Simulation summary

At the HSE06 hybrid DFT level, AlRuAs (P4/nmm) shows an average volume per atom of 15.7 Å³ per atom.
At the r2SCAN meta-GGA level, Ca2HfZrSbP3 (Pm) (under biaxial strain of +0.5% in the (001) plane) shows an average volume per atom of 22.9 Å³ per atom.
At the r2SCAN meta-GGA level, Ti4CoAg (P4/mmm) shows an average volume per atom of 15.8 Å³ per atom.
At the DFT (PBEsol) level, Sc2TiN2 (Immm) shows an average volume per atom of 12.7 Å³ per atom.
At the r2SCAN meta-GGA level, InGaPBi (P3m1) shows an average volume per atom of 28.6 Å³ per atom.
At the Stillinger-Weber (force field) level, Hg3ZnTe4 (Amm2) (at p = 4 GPa) shows an average volume per atom of 29.8 Å³ per atom.
According to MACE-MPA-0 (machine-learned potential), HfSn3O8 (P2) has an average volume per atom of 12.4 Å³ per atom.
At the PET-MAD-S 1.6 (machine-learned potential) level, Cs2Ge2BrCl5 (Cm) shows an average volume per atom of 31.7 Å³ per atom.
At the r2SCAN+rVV10 level, Sr2Pd3O5 (Cmmm) shows an average volume per atom of 14.0 Å³ per atom.
According to r2SCAN meta-GGA, ZnInGaSnN4 (Pm) has an average volume per atom of 13.5 Å³ per atom.
According to rev-vdW-DF2, MgIrAgAl (F-43m) has an average volume per atom of 15.3 Å³ per atom.
According to OFR2, Ga2Al2PAs3 (Fmm2) (-0.75% biaxial strain in the (001) plane) has an average volume per atom of 21.8 Å³ per atom.
At the HISS level, Hf2GaSb3 (P-4m2) (at p = 1.5 GPa) shows an average volume per atom of 21.5 Å³ per atom.
According to r2SCAN+D3(BJ), Cs2Na3LiSbAs (Pm) has an average volume per atom of 33.6 Å³ per atom.
According to SCAN+rVV10, BaMgTe2 (P4/mmm) has an average volume per atom of 36.3 Å³ per atom.
According to DFT (PBEsol), SrY2Te4 (P2/m) has an average volume per atom of 35.4 Å³ per atom.
At the DFT (PBEsol) level, Ni5CuAl4 (P4/mmm) shows an average volume per atom of 11.5 Å³ per atom.
According to DFT-LDA, PtNiCu2 (I4/mmm) has an average volume per atom of 11.8 Å³ per atom.
According to DFT (PBEsol), SrRhAl6 (P4/mmm) has an average volume per atom of 19.4 Å³ per atom.
At the optB88-vdW level, SrPdPt2O6 (Cmmm) shows an average volume per atom of 12.6 Å³ per atom.
At the mBEEF level, KBC (P-6m2) shows an average volume per atom of 11.7 Å³ per atom.
At the r2SCAN meta-GGA level, MgSc3Pd2 (P4/mmm) shows an average volume per atom of 19.5 Å³ per atom.
According to DFT (PBEsol), Ir2PdAl3 (P4/mmm) has an average volume per atom of 13.6 Å³ per atom.
At the HSE06 hybrid DFT level, RbCrS2 (R3m) shows an average volume per atom of 21.6 Å³ per atom.
At the DFT-LDA level, AgSc2Au (Fm-3m) shows an average volume per atom of 18.4 Å³ per atom.
According to DFT (PBEsol), KHI2 (I4/mcm) (under biaxial strain of -1.5% in the (001) plane) has an average volume per atom of 33.0 Å³ per atom.
At the SevenNet-0 (machine-learned potential) level, Fe7Pt (Im-3m) shows an average volume per atom of 12.5 Å³ per atom.
According to r2SCAN+D3(BJ), ZrPt2S3Se3 (Cm) has an average volume per atom of 21.4 Å³ per atom.
At the SevenNet-0 (machine-learned potential) level, Pd3Ag2AuO6 (P2/m) shows an average volume per atom of 14.3 Å³ per atom.
At the DFT (PBEsol) level, PdSb2 (Pnnm) shows an average volume per atom of 23.4 Å³ per atom. When PdSb2 (Pa-3) is measured, the volume is 22.45 Å³/atom (diffraction).
According to MEAM (force field), Nb (Fddd) (at p = 6 GPa) (remark: doubtful: it relaxed to a cell whose proportions differ from the given one's by over 8%) has an average volume per atom of 17.4 Å³ per atom. Experiment gives Nb (Im-3m) at ambient pressure a volume of 18.07 Å³/atom (diffraction).
According to DFT-LDA, CsO (Cmce) has an average volume per atom of 24.1 Å³ per atom. When CsO (Immm) is measured, the volume is 26.11 Å³/atom (diffraction).